According to SevenNet-l3i5+D3(BJ) (machine-learned potential), LaH2F [P6/mmm] (-3% uniaxial strain along [11-20]) has an average volume per atom of 16 Å3/atom.
At the LDA level, Na2ZnO2 [Ibam] shows an average volume per atom of 13 Å3/atom.
At the GGA-PBE level, MoRe3S4Te4 [R3m] (-1.5% biaxial strain in the (0001) plane) shows an average volume per atom of 22 Å3/atom.
According to MACE-MPA-0 (machine-learned potential), Ba2TaRuO6 [P4/mmm] (-2% uniaxial strain along [100]) has an average volume per atom of 14 Å3/atom.
According to PBE+D3(BJ), AlBNSb [P-6m2] has an average volume per atom of 16 Å3/atom.
According to PET-OMAD-S (machine-learned potential), Al4PSbAs2 [I-4] (+1.6% biaxial strain in the (001) plane) has an average volume per atom of 24 Å3/atom.
Measurements on unstrained BaS (Fm-3m) find a volume of 32.58 Å³/atom (diffraction). At the GGA-PBEsol level, rock-salt BaS (+1% uniaxial strain along [110]) shows an average volume per atom of 32 Å3/atom.
In the lab, unstrained MoN (P63mc) shows a volume of 10.01 Å³/atom (diffraction). At the GGA-PBE level, MoN [P6_3/mmc] (-1% biaxial strain in the (0001) plane) shows an average volume per atom of 10 Å3/atom.